We ran r2SCAN on Mg2NiPtSn2 (space group P-4m2) and found that its share of sunlight that a flat surface absorbs is 29 %, its plasmonic quality −ε1/ε2 at 633 nm is 0.91, its reflectance at 633 nm is 63 %, its transmittance of daylight through a film 10 nm thick is 43 %, its contrast of the reflectance between polarisations at 633 nm is 1 points and its mean ε2 of the transitions between bands from 800 to 2500 nm is 26.1.
Experiment gives TiH2 (Fm-3m) a resistivity of 71 μΩ cm (polycrystal, 298 K, AC impedance at 10 Hz). We ran PBEsol on epsilon-titanium dihydride (space group I4/mmm) and found that its phonon-limited resistivity at 300 K is 22.5 μΩ cm.